Calculated properties

We ran Tersoff (force field) on GeSi11 (P-4m2) (+1.2% biaxial strain in the (001) plane) and found that its average volume per atom is 20 Å³ per atom.

When CsCl-type PdMn is calculated with PBE, the average volume per atom is 15 Å³ per atom. As measured, PdMn (Pm-3m) has a volume of 15.63 Å³/atom (diffraction).